triclinic ZnNiSb₂O₅ [P1̄, #2]
functional: r²SCAN+U+rVV10
volume: 14.8 Å³ per atom

orthorhombic Y₂Cu₂O₅ [Pna2₁, #33]
functional: r²SCAN+U
volume: 13.1 Å³ per atom
experimental value: volume = 13.07 Å³/atom (diffraction)

monoclinic ZrI₂Br [C2/m, #12]
functional: r²SCAN+D4
volume: 36.1 Å³ per atom

orthorhombic V₄Co₂BeB₁₂ [Immm, #71]
functional: r²SCAN
volume: 7.6 Å³ per atom

MnCoPtSi [F-43m]
functional: r²SCAN
volume: 13.0 Å³ per atom

orthorhombic Pt₃Ge₇Ru₄O₂₁ [Cmc2₁, #36], spin-paired calculation
functional: r²SCAN
volume: 10.1 Å³ per atom

cubic Mn₂FeCo [F4̄3m, #216]
functional: r²SCAN
volume: 12.6 Å³ per atom

Ba2PF [Pnma]
functional: r²SCAN
volume: 30.0 Å³ per atom